Simulation summary

Within r2SCAN meta-GGA, Y17Zr2N21 (P4/mmm) is found to have a N(EF) of 0.14 per eV per atom. Within r2SCAN meta-GGA, CsBa3Ge4 (Pmmn) is found to have a density of 5.00 g/cm3, an energy relative to the most stable decomposition products of 45 meV per atom, an atomisation energy per atom of 3.36 eV/atom and a N(EF) of 0.42 per eV per atom. the KZr3O2N2(0001) surface (R3m) was studied in r2SCAN meta-GGA, where its surface energy σ equals 0.35 J/m2. MgAs2O6 (P42/mnm) was studied in HSE06 hybrid DFT, where its calculated minimum direct band gap equals 2.86 eV, its density equals 5.36 g/cm3 and its energy relative to the most stable decomposition products equals 126 meV per atom. Ba2PtCu2 (Immm) was studied in r2SCAN meta-GGA, where its net magnetic moment μ equals 0.00 Bohr magnetons per atom. Within DD-RSH-CAM with spin-orbit coupling, As4S4 (C2/c) is found to have a calculated smallest vertical gap relative to the band gap Eg, both from DD-RSH-CAM of 0.13 eV. Within r²SCAN+rVV10, BaPtBi (F-43m) (remark: the magnetic order is undecided) is found to have a net magnetic moment μ of 0.16 Bohr magnetons per atom. The (111) surface of Li2CuAl (Pmmm) was studied in DFT (PBEsol), where its vacuum work function equals 3.02 eV. Within r²SCAN+rVV10, the PdAs2(001) surface (Pnnm) is found to have a surface energy σ of 1.25 J/m2. Substitutional N on the O site (N_O) in PdMo2O8 (Pnnm) was studied in r²SCAN, against HSE06's band edges, where its peak position of the acceptor luminescence band equals 1.96 eV and its classical carrier capture barrier ΔEb equals 2.27 eV. Within r2SCAN meta-GGA, HfAs2O7 (P21/c) is found to have a volume of 15.6 Å³ per atom. Sc10C3O8 (P-1) was studied in r2SCAN meta-GGA, where its density equals 4.09 g/cm3, its energy relative to the most stable decomposition products equals 18 meV per atom, its atomisation energy per atom equals 6.86 eV/atom and its N(EF) equals 0.18 per eV per atom. Within r2SCAN meta-GGA, Mg4TaNbN6 (C2) is found to have a volume of 10.4 Å³ per atom. the Li13Zn11N12(20-21) surface (P3m1) was studied in r2SCAN meta-GGA, where its surface energy σ equals 0.92 J/m2. Ta2ReN (R-3m) was studied in r2SCAN meta-GGA, where its density equals 16.94 g/cm3, its energy relative to the most stable decomposition products equals 323 meV per atom, its atomisation energy per atom equals 7.67 eV/atom and its N(EF) equals 0.46 per eV per atom. Cs2TlVSe4 (Fddd) was studied in r²SCAN+rVV10, where its net magnetic moment μ equals 0.00 Bohr magnetons per atom. ZnNiBr4 (Cmcm) was studied in HSE06 hybrid DFT, where its calculated bandgap equals 2.96 eV. Within r²SCAN+D4, LiGeSeS (P21) is found to have a formation energy of -0.75 eV/atom. Within r²SCAN, without spin-orbit coupling, over all directions, zircon-type HfSiO4 is found to have an effective mass of electrons of 2.43 m0. KLa6Hf10Se6S20 (C2/m) was studied in r2SCAN meta-GGA, where its mean specific surface energy of the Wulff polyhedron equals 0.24 J/m2, its Wulff area ratio A_{hkl}/A_total for the dominant form equals 75 %, its flatness of the equilibrium crystal habit equals 5.43, its elongation of the equilibrium morphology equals 1.1, its sphericity of the Wulff shape equals 0.57 and its nanoparticle formation energy (size 5 nm) equals -1.935 eV/atom. Measurements on WSi2 (C11b, I4/mmm) find a density of 9870 kg/m³. Within r2SCAN meta-GGA, WSi2 (Cccm) is found to have a density of 9.93 g/cm3, an atomisation energy per atom of 6.04 eV/atom and a N(EF) of 0.032 per eV per atom. The (0001) surface of CoV3N4 (P63/mmc) was studied in r2SCAN meta-GGA, where its surface energy σ equals 2.83 J/m2. RuIr (R-3m) was studied in r2SCAN meta-GGA, where its volume equals 13.9 Å³ per atom. Co8AlTi3TcSi16O51 (P1) was studied in r²SCAN+U+rVV10, where its density equals 2.56 g/cm3 and its energy relative to the most stable decomposition products equals 106 meV per atom. LiY7Cu16O32 (P2) was studied in HSE06 hybrid DFT, where its formation energy equals -1.57 eV/atom. Measurements on LaZn (Pm-3m) find a formation enthalpy of -60 kJ/mol (give or take 0.053, at 298 K, by solution calorimetry in tin). Within r2SCAN meta-GGA, CsCl-type LaZn (Pm-3m) is found to have a formation energy of -0.33 eV/atom. Within r2SCAN meta-GGA, Sc3ZrC2NHF (R3m) is found to have a density of 4.43 g/cm3, an energy relative to the most stable decomposition products of 47 meV per atom, an atomisation energy per atom of 6.17 eV/atom and a N(EF) of 0.10 per eV per atom. Within r2SCAN meta-GGA, the (40-1) surface of Y3Pt4Al7 (C2/m) is found to have a surface energy σ of 1.57 J/m2. Within derived from a search for surface states (r²SCAN+rVV10), MgIn2Te4 (Pmn21) is found to have a surface-to-bulk band gap ratio (semilocal DFT) of 91 %. Within r²SCAN+rVV10, the (001) surface of BaSr3Te2Se2 (P4/nmm) is found to have an ionisation energy of 3.81 eV. Within r2SCAN meta-GGA, Ni3Pd2Ag (P-1) is found to have a volume of 13.3 Å³ per atom. Within r2SCAN meta-GGA, Li2Ca6YMg2Co4MnSi8O32 (P1) is found to have a shear modulus of 47 GPa and a modulus of elasticity in tension of 123 GPa.